Simulation summary

zinc-blende ZnS (F-43m, no. 216) by GW (G0W0 from LDA) => calculated E_g 3.39 eV; vs observed: band gap 3.7 eV (zinc blende)
β-Si3N4 (P63/m), -2.25% biaxial strain in the (10-10) plane, other dimensions held by WC (remark: doubtful) => electron band mass 0.65 m_0; vs observed: Si3N4 (amorphous): electron mass 0.5 m_e (film, approximate value)
Sc5AlIn2N8 (P2, no. 3) by mBJ (remark: doubtful) => electron band mass 0.58 m_0
polar orthorhombic ZrO2 by PBE0@PBE => calculated lowest direct band-gap energy E_dir 6.791 eV; vs observed: ZrO2 (monoclinic, P21/c): smallest direct gap 5.3 eV (electron energy loss spectroscopy)
GeZr2O6 (C2, no. 5) by SevenNet-l3i5 (machine-learned potential) (remark: doubtful) => lowest zone-centre optic mode frequency (negative when imaginary) 37.67 cm-1
ordered Hf0.5Zr0.5O2 (I4_1md, no. 109) by MACE-MPA-0 (machine-learned potential) => cell volume per atom 13.0 Å³/atom
MgSnH3 (Cmcm, no. 63) by LDA => calculated E_g 0.00 eV
In4PAsSb2 (P3m1, no. 156), -2.25% equibiaxial strain in (0001) by RPBE => cell volume per atom 32.2 Å³/atom
RbLiTa2O6 (Pmm2), +2% uniaxial strain along [100], other dimensions held by PBEsol => electron band mass 0.48 m_0
rhombohedral KNbO3, ε_[11-20] = -0.8%, uniaxial by PBE => lowest zone-centre optic mode frequency (negative when imaginary) 172.7 cm-1
Y3In5N8 (Cmm2, no. 35) by PET-MAD-S 1.6+D3(BJ) (machine-learned potential) => G_H 96.55 GPa, Hill-averaged Young's modulus 243.3 GPa, ν (Hill average) 0.260, polycrystalline longitudinal sound velocity 6.294 km/s, polycrystalline transverse sound velocity 3.584 km/s, Debye temperature from elastic constants 502.4 K
In2SeS (P3m1), at 4.5 GPa by LDA => cell volume per atom 24.2 Å³/atom
AlCl3 (C2/m, no. 12), -2% equibiaxial strain in (001) by PBE+D3(BJ) => maximum first-shell Cl–neighbour separation r_max 2.316 Å, lattice strain Δd/d_0 of the (001) planes 0.607 %
HfZr2Ti3N6 (Cm, no. 8), -3% equibiaxial strain in (001) by SCAN => density of electronic states g(E) within roughly 0.4 eV on either side of the Fermi level 0.335 states/eV per atom
B2 TiCo (Pm-3m) by PBE (remark: doubtful) => crystal density 6.696 g/cc, mean distance to the closest neighbouring atom 2.582 Å
Mn3Sn (P63/mmc), no spin by LDA+SOC => density of electronic states g(E) within roughly 0.2 eV on either side of the Fermi level 2.457 states/eV per atom